orthorhombic LaAl (space group Cmcm) was studied in r²SCAN, where its V/N equals 26.6 Å^3/atom.
Within r²SCAN, rhombohedral ZnSn(BO3)2 (space group R-3) is found to have a V/N of 9.6 Å^3/atom.
rhombohedral ordered PbHf0.5Zr0.5O3 (space group R3) was studied in r²SCAN, where its V/N equals 14.4 Å^3/atom.
Experimentally, CsPO2F2 (Pnma) has a volume of 19.26 Å³/atom (diffraction). Within r²SCAN, CsPO2F2 (space group Pnma) is found to have a V/N of 19.1 Å^3/atom.